First-principles data

With HSE06, we obtain for the ScPt3Ga3 (0001) surface (R-3) (11.7 Å film) a theoretical energy gap of 0.00 eV.
With PBEsol, we obtain for the Mg8Ag6Sn (11-20) surface (R-3) (8.0 Å film) a surface energy γ of 0.86 J/m^2.
With r2SCAN+rVV10, we obtain for niobium-site cobalt (Co_Nb) (3-fold site) in Ba5Nb4O15 (P-3m1) (1 in 4) a theoretical largest energy gap near the Fermi level of 1.018 eV and a theoretical occupied-unoccupied gap of 0.000 eV. Experiment gives undoped Ba5Nb4O15 (P-3m1) a band gap of 3.59 eV (powder, UV-vis diffuse reflectance).
With LDA, we obtain for the (100) surface of CoPtCu (I4mm) (4.0 Å film) a density of states within about 0.2 eV of the Fermi energy of 1.246 states/eV per atom, a spin polarisation in the vicinity of the Fermi level of -53.10 % and a highest spin moment of any atom of 1.887 μ_B.